First-principles data

PBE gives tetragonal sodium lanthanum zirconium oxide NaLaZr₂O₆ (P4/mmm, No. 123) (remark: doubtful) an electron effective mass of 0.63 electron masses.

MS2 predicts that GeSb2S4 (R-3m) has a density of states within about 0.2 eV of the Fermi level of 0.379 states/eV per atom.

MACE-MPA-0 (machine-learned potential) predicts that orthorhombic GeO₈SiSn₂ (Pmmm, No. 47) (+0.8% [100] uniaxial strain) has an energy relative to the unstrained cell of 0.633 meV/atom and a uniaxial stress, positive in tension of 2.326 GPa.

rigid-ion Morse (force field) gives monoclinic Ge₂O₈SiSn (C2/m, No. 12) a bulk modulus of 267 GPa.

PBE+D3(BJ) gives trigonal MoS₂Se₂W (P3m1, No. 156) (P = 0.5 GPa) an electron effective mass of 0.54 electron masses.

LDA predicts that rock-salt NTi (Fm3̄m, No. 225) (ε_biax = +3% in the (110) plane) has a volume of 9.5 Å³ per atom. In the lab, unstrained NTi (Fm-3m) shows a volume of 9.49 Å³/atom (diffraction).

LDA gives SrNbBiS6 (P312) a volume of 23.4 Å³ per atom.

rev-vdW-DF2 predicts that monoclinic Hf₅S₃Se₇ (Cm, No. 8) has a formation energy of -1.54 eV per atom.

GFN1-xTB (tight binding) predicts that diamond cubic Si (remark: without LO-TO splitting) has a highest zone-center phonon of 440 cm⁻¹. Experimentally, Si (Fd-3m) has a highest zone-centre phonon of 520 cm⁻¹ (Raman scattering).

PET-OMat-S (machine-learned potential) gives hexagonal NaLaAg₁₀ intermetallic (P6/mmm, No. 191) an elastic constant C44 of 19.93 GPa.

LDA predicts that tetragonal LaAuAl₃ intermetallic (I4mm, No. 107) has a volume of 19.9 Å³ per atom.

GW (G0W0 from PBE) gives cubic O₃SrTi (-1.5% [111] uniaxial strain) a calculated smallest direct gap of 3.623 eV. Measurements on unstrained O3SrTi (cubic perovskite, Pm-3m) find a smallest direct gap of 3.75 eV (Γ-Γ).

PBEsol+D3 gives monoclinic FOSb (P2₁/c, No. 14) a calculated band gap of 2.43 eV.

rVV10 predicts that trigonal GaGe₂InTe₅ (P3m1, No. 156) (P = 3 GPa) has a lattice constant a of 4.198 Å, a lattice constant c of 16.34 Å, a density of 6.447 g/cm³ and a mean distance to the nearest neighbour of 2.891 Å.

LDA gives Ga4Sb3Bi (Pmm2) (remark: doubtful) a density of states within about 0.2 eV of the Fermi level of 0.015 states/eV per atom.

PBE0@PBE predicts that a sheet of GaInSSe (remark: doubtful) has an electron affinity of 3.68 eV.

SevenNet-l3i5 (machine-learned potential) gives rhombohedral lithium manganese iron oxide LiMn₃Fe₂O₈ (R3m, No. 160) (P = 6 GPa) a volume of 10.5 Å³ per atom.

PBEsol gives monoclinic Pt₂AuAg intermetallic (C2/m, No. 12) (sheared by +2.25% between the [100] and [010] axes) a mean distance to the nearest neighbour of 2.778 Å, a shortest distance from Au to its first shell of neighbours of 2.780 Å and a longest distance from Au to its first shell of neighbours of 2.863 Å.

PBEsol gives PtFe (R-3m) (remark: not the ground state) a density of states within about 0.4 eV of the Fermi level of 1.208 states/eV per atom and a largest spin moment on one atom of 2.484 μB. Experiment gives PtFe (chemically ordered) an ordered moment of 2.8 μB (for Fe, neutron diffraction).

SevenNet-l3i5 (machine-learned potential) gives monoclinic Cd₃PbSe₂Te₂ (Pm, No. 6) ((010) biaxial strain, ε∥ = -2.4%, ε⊥ = 0) an energy relative to the unstrained cell of 8.701 meV/atom and a mean in-plane stress, positive in tension of -1.554 GPa.

LDA gives wurtzite BP (P63mc) (-1% biaxial strain in the (0001) plane) an electron effective mass of 0.33 electron masses. Measurements on unstrained BP (zincblende, F-43m) find an electron mass of 0.67 m_e (300 K).

MS2 gives rhombohedral nickel oxide NiO (R3̄m, No. 166) (ε_biax = +3% in the (112̄0) plane) a calculated band gap of 2.13 eV. Measurements on unstrained NiO (R-3m) find a band gap of 4.0 eV (powder, O K-edge x-ray emission and absorption).

PBEsol predicts that InGa2AlO6 (R3) (-1.5% biaxial strain in the (0001) plane) has a calculated band gap of 2.78 eV.

HSE06@PBE predicts that Ge3Si3N8 (P-6) (+0.75% biaxial strain in the (0001) plane) has a calculated band gap of 4.33 eV.

PBEsol predicts that cubic AlWCo₄ intermetallic (F4̄3m, No. 216) has a volume of 11.4 Å³ per atom.

PBE gives a sheet of InSbSeTe₂ a formation energy of -0.26 eV per atom.

HSE06 predicts that YSc2InAs4 (I4/mmm) has a calculated band gap of 0.00 eV.

LDA gives cubic indium oxide In₂O (Pn3̄m, No. 224) (P = 2 GPa) a volume of 19.7 Å³ per atom.

PBEsol predicts that hexagonal Si₂Y (same cell size and shape as YGa₂) has a density of states within about 0.2 eV of the Fermi level of 0.608 states/eV per atom and a mean Fermi velocity of 6.798 10⁵ m/s.

PBE+U gives tetragonal As₂Hg₂MnO₉ (I4cm, No. 108) a largest spin moment on one atom of 2.820 μB.

LDA predicts that tetragonal CNZr₂ (P4/mmm, No. 123) (under uniaxial strain of +3% in the [001] direction, other dimensions fixed) has a lowest optical phonon at the zone centre (negative if imaginary) of 208.6 cm⁻¹.

HSE06 gives trigonal Cd₄SSe₂Te (P3m1, No. 156) ((0001) biaxial strain, ε∥ = +1%, ε⊥ = 0) a calculated smallest direct gap of 0.633 eV.